{"compound": "monoclinic SnCSi₂O₈", "space_group": "C2, No. 5", "system": "+3% (010) biaxial strain, out-of-plane dimension fixed", "method": "PBE+D3(BJ)", "electron band mass [m_0]": 0.73}
{"compound": "titanium selenide TiSe₂", "system": "ultrathin sheet, in the GeSe₂ lattice", "method": "rev-vdW-DF2", "work function Φ [eV]": 5.46}
{"compound": "orthorhombic TiSiO₄", "space_group": "Cmmm, No. 65", "method": "HSEsol", "theoretical band-gap energy [eV]": 2.59}
{"compound": "Hf2NbTi5Si8", "space_group": "Pmm2", "system": "-2.4% biaxial strain in the (010) plane", "method": "r²SCAN", "cell length a [Å]": 3.545, "length of lattice vector b [Å]": 7.655, "unit-cell parameter c [Å]": 8.980, "D_calc [g/cc]": 6.227, "mean nearest-neighbour distance [Å]": 2.599, "d_min(Nb–first shell) [Å]": 2.651}
{"compound": "orthorhombic intermetallic FePt", "space_group": "Imm2, No. 44", "system": "under +1.8% shear between [100] and [010]", "experiment": "unstrained FePt (P4/mmm): ordered moment = 2.8 μB (for Fe)", "method": "GGA-PBEsol", "density of states within about 0.2 eV of the Fermi energy [states/eV per atom]": 0.807, "spin polarization near the Fermi level [%]": -35.53, "maximum local spin moment [μ_B]": 2.972, "energy difference ΔE with respect to the unstrained lattice [meV per atom]": 2.057, "shear stress component [GPa]": 2.694}
{"compound": "SiGe3", "space_group": "P3m1", "method": "HSE", "theoretical band-gap energy [eV]": 0.78}
{"compound": "tetragonal manganese nitride MnN", "space_group": "I4̄m2, No. 119", "system": "(001) biaxial strain, ε = +0.75%", "method": "PET-OMat-S (machine-learned potential)", "mean atomic volume [Å3/atom]": 10.0}
{"compound": "HfCo2", "space_group": "Fd-3m", "system": "at 9 GPa", "method": "GGA-PBE", "density of states within about 0.2 eV of the Fermi energy [states/eV per atom]": 1.343}
{"compound": "NdPdCoGe2", "space_group": "P4/nmm", "method": "GGA-PBE", "formation energy from the elements [eV/atom]": -0.66}
{"compound": "K2NiF4-type Sr₂MnO₄", "system": "under +1.12% shear between [100] and [001]", "experiment": "unstrained Sr2MnO4 (K2NiF4 type, I4/mmm): ordered moment = 2.42 μB (for Mn, along c, neutron diffraction)", "method": "LDA", "maximum local spin moment [μ_B]": 2.398, "energy difference ΔE with respect to the unstrained lattice [meV per atom]": 0.347, "shear stress component [GPa]": 0.827}
{"compound": "WNb5", "space_group": "P2/m", "method": "MACE-MPA-0 (machine-learned potential)", "incompressibility [GPa]": 200}
{"compound": "monoclinic tantalum niobium oxide TaNbO₅", "space_group": "P2₁/m, No. 11", "method": "HSE", "theoretical band-gap energy [eV]": 3.29}
{"compound": "SnBiSbTe₄", "system": "ultrathin sheet, biaxially strained in plane by -1%", "method": "GGA-PBEsol", "mean nearest-neighbour distance [Å]": 3.026, "vertical height h between the lowest and highest atoms [Å]": 11.23, "d_min(Sb–first shell) [Å]": 2.941, "longest Sb bond length in the first coordination shell [Å]": 3.198}
{"compound": "B2 ScAl", "space_group": "Pm3̄m, No. 221", "method": "GGA-PBE", "mean atomic volume [Å3/atom]": 19.3}
{"compound": "cubic SrSnO₃", "space_group": "Pm3̄m, No. 221", "method": "r²SCAN", "isotropic Poisson ratio (VRH)": 0.250, "longitudinal sound velocity vl (polycrystalline) [km/s]": 6.988, "polycrystalline shear wave velocity [km/s]": 4.036, "Debye temperature from elastic wave velocities [K]": 561.3}
{"compound": "rhombohedral yttrium scandium nitride Y₂Sc₃N₅", "space_group": "R3̄m, No. 166", "system": "(0001) biaxial strain, ε = -1.5%", "method": "GGA-PBE", "energy difference ΔE with respect to the unstrained lattice [meV per atom]": 7.779, "average in-plane stress (σxx + σyy)/2 (tensile > 0) [GPa]": -6.479}
{"compound": "CrPdOSe", "space_group": "Cm", "method": "LAK", "density of states within about 0.4 eV of the Fermi energy [states/eV per atom]": 0.443, "maximum local spin moment [μ_B]": 2.755}
{"compound": "L12 PdFe₃", "experiment": "a = 3.818 Å (diffraction)", "method": "GGA-PBE", "D_calc [g/cc]": 8.706, "mean nearest-neighbour distance [Å]": 2.644, "cell length a [Å]": 3.739, "average nearest-neighbor distance at the 12-coordinate Fe site [Å]": 2.644}
{"compound": "monoclinic B₂NAs", "space_group": "C2/m, No. 12", "system": "in the B₂NP lattice", "method": "rVV10", "mean nearest-neighbour distance [Å]": 1.620, "average nearest-neighbor distance at the 3-coordinate As site [Å]": 2.112}
{"compound": "Cu2ZnGeTe4", "space_group": "I-42m", "system": "+2.4% biaxial strain in the (001) plane", "method": "r²SCAN", "remark": "doubtful", "density of states within about 0.2 eV of the Fermi energy [states/eV per atom]": 0.051}
{"compound": "orthorhombic gallium aluminum arsenide Ga₃AlAs₄", "space_group": "Amm2, No. 38", "experiment": "Ga0.75Al0.25As (alloy, F-43m): band gap = 1.81 eV (film, 300 K, direct, reflectivity)", "method": "GGA-PBEsol", "theoretical band-gap energy [eV]": 0.63}
{"compound": "hexagonal intermetallic HfZrNi₆", "space_group": "P6̄m2, No. 187", "system": "(101̄0) biaxial strain, ε = -0.5%", "method": "vdW-DF-C09", "theoretical band-gap energy [eV]": 0.00}
{"compound": "monoclinic SiGe₅N₈", "space_group": "Cc, No. 9", "system": "-2.4% (001) biaxial strain, out-of-plane dimension fixed", "method": "GGA-PBE", "electron band mass [m_0]": 0.34}
{"compound": "HfSSe", "space_group": "P3m1", "system": "+1.5% biaxial strain in the (0001) plane, other dimensions held", "method": "LDA", "energy difference ΔE with respect to the unstrained lattice [meV per atom]": 4.827, "average in-plane stress (σxx + σyy)/2 (tensile > 0) [GPa]": 2.338}
{"compound": "trigonal AlB₂As₃", "space_group": "P3m1, No. 156", "system": "(0001) biaxial strain, ε = +0.8%", "method": "rVV10", "cell length a [Å]": 3.437, "unit-cell parameter c [Å]": 21.24, "D_calc [g/cc]": 4.180, "mean nearest-neighbour distance [Å]": 2.224, "d_min(Al–first shell) [Å]": 2.537, "longest Al bond length in the first coordination shell [Å]": 2.696}
{"compound": "MnP-type FeP", "space_group": "Pnma, No. 62", "experiment": "ordered moment = 0.41 μB (MnP type, for Fe, double helix)", "method": "rev-vdW-DF2", "remark": "not the ground state", "density of states within about 0.2 eV of the Fermi energy [states/eV per atom]": 0.460, "spin polarization near the Fermi level [%]": -40.32, "maximum local spin moment [μ_B]": 0.376}
{"compound": "trigonal ZnGePAs", "space_group": "P3m1, No. 156", "method": "PBE+D3(BJ)", "density of states within about 0.2 eV of the Fermi energy [states/eV per atom]": 0.095}
{"compound": "monoclinic potassium scandium silver sulfide KSc₂AgS₄", "space_group": "P2/m, No. 10", "method": "PET-MAD-S 1.6 (machine-learned potential)", "formation energy from the elements [eV/atom]": -1.71}
{"compound": "tetragonal Al₅P₃As₂", "space_group": "I4̄m2, No. 119", "method": "PET-OMat-S+D3(BJ) (machine-learned potential)", "minimum optical phonon frequency ω_min at the Γ point (imaginary modes negative) [cm^-1]": 77.44}
{"compound": "ErRePt4", "space_group": "F-43m", "method": "GGA-PBEsol", "cell length a [Å]": 7.383, "D_calc [g/cc]": 18.71, "mean nearest-neighbour distance [Å]": 2.751}
{"compound": "trigonal BTaC₂", "space_group": "P3m1, No. 156", "method": "GGA-PBEsol", "formation energy from the elements [eV/atom]": 0.59}
{"compound": "EuMn4Al8", "space_group": "I4/mmm", "method": "PBE+U", "mean atomic volume [Å3/atom]": 15.6}